TPSS run on LiSbSe2 (P3m1) finished: calculated lowest direct bandgap = 0.458 eV
PBEsol run on Ga2Sc3N5 (R-3m, no. 166) finished: CBM effective mass = 0.44 mₑ
LDA run on PbAg2SiO4 (P-3m1, no. 164), P = 4 GPa finished: mean density of states in a window of roughly ±0.2 eV centred on EF = 0.230 states/eV per atom
PBE run on V2SrBaS6 (P-6m2, no. 187) finished: magnetic moment per atom = 0.15 Bohr magnetons per atom
PBEsol run on NbLuSe6 (Pm, no. 6), P = 3 GPa finished: mean density of states in a window of roughly ±0.2 eV centred on EF = 0.247 states/eV per atom
PBE run on VTaN2 (P-6, no. 174), (0001)-plane biaxial strain: -1% finished: mean density of states in a window of roughly ±0.4 eV centred on EF = 0.247 states/eV per atom, strain-induced change in total energy = 4.657 meV atom⁻¹, half-trace of the in-plane stress tensor (compression negative) = -6.692 GPa
HSE06+D3(BJ) run on Ge5SiP6, sheet, +4.8% biaxial strain in its plane finished: E_vac − E_VBM = 5.99 eV
PBE+D3(BJ) run on Pb2Ba3 (P4_32_12, no. 96) finished: calculated lowest direct bandgap = 0.464 eV
PBEsol run on BiSn2Ni6Sb (Pmm2, no. 25) finished: average volume per atom = 15.5 Å³ per atom
PBE run on hexagonal gallium nitride, under +1.8% shear between [0001] and [11-20] (remark: without LO-TO splitting) finished: ω_max(Γ) = 653 1/cm [lab value: unstrained GaN (P63mc): highest zone-centre phonon 692 cm⁻¹ (300 K, inelastic x-ray scattering)]
WC run on BiInCuNi2 (P3m1, no. 156) finished: mean density of states in a window of roughly ±0.2 eV centred on EF = 0.361 states/eV per atom
LAK run on TaSiC2 (P-4m2, no. 115) finished: average volume per atom = 12.5 Å³ per atom
r2SCAN run on Ti2SnO6 (C222, no. 21) finished: CBM effective mass = 1.56 mₑ
EAM (force field) run on CuCo2Fe (P4/mmm, no. 123) finished: average volume per atom = 11.4 Å³ per atom
PBE run on VTi2Hf2N5 (I4/mmm, no. 139), (001)-plane biaxial strain: -1% finished: calculated energy gap = 0.00 eV
WC run on lithium nickel oxide (C2/m, no. 12), (100)-plane biaxial strain: +4.5% finished: mean density of states in a window of roughly ±0.2 eV centred on EF = 0.583 states/eV per atom, mean Fermi speed = 1.648 10⁵ m/s, electron spin polarization in an energy window around EF = 99.97 %, maximum local spin moment = 0.774 μB